Simulation summary

Na3Co2S4 in Cm
functional: r2SCAN meta-GGA
V/N: 21.7 A^3/atom

tetragonal Ta4Mn2Zn13 in No. 99
functional: r2SCAN meta-GGA
formation energy per atom: -0.03 eV/atom

tetragonal ScCu2Si2 in No. 139
functional: GGA-PBE
calculated density: 5.13 g/cm³
energy above the convex hull of competing phases: -30 meV atom⁻¹
cohesive energy per atom: 4.56 eV/atom
density of states at the Fermi energy: 0.22 per eV per atom

InI in Cmcm
functional: GGA-PBE
V/N: 39.2 A^3/atom
lab value: volume 37.20 Å³/atom (diffraction)

monoclinic NiVSiO5 in No. 9
functional: r2SCAN+U
V/N: 11.0 A^3/atom

cubic Zr6Co16Si7 in No. 225
functional: r2SCAN meta-GGA
V/N: 12.7 A^3/atom

tetragonal SrSO4 (strontium sulfate) in No. 121
functional: HSE06 hybrid DFT
formation energy per atom: -2.31 eV/atom
lab value: SrSO4 (celestite, Pnma): formation enthalpy -1453.2 kJ/mol, or -2.5102 eV/atom (298 K)

rhombohedral CsTl2Au3Te3 in No. 167, no spin
functional: r2SCAN+rVV10
formation energy per atom: -0.36 eV/atom

monoclinic MnCl3 (manganese(III) chloride) in No. 12
functional: r2SCAN+U+rVV10
calculated density: 2.88 g/cm³
energy above the convex hull of competing phases: -25 meV atom⁻¹

BaCrSb in P4/nmm
functional: r2SCAN+rVV10
maximum magnetic moment on an individual atom: 3.97 μB
net magnetization: 0.00 T
magnitude of the spin polarisation P at the Fermi energy: 0.0 %
E(lowest non-FM order) − E(FM): -263 meV per magnetic atom

hexagonal Na3ThCl6F in No. 186
functional: r2SCAN+rVV10
net spin moment: 0.00 μB/atom

rhombohedral Co3Al3Cr2O12 in No. 146
functional: r2SCAN meta-GGA
calculated density: 5.24 g/cm³
energy above the convex hull of competing phases: 30 meV atom⁻¹
cohesive energy per atom: 5.62 eV/atom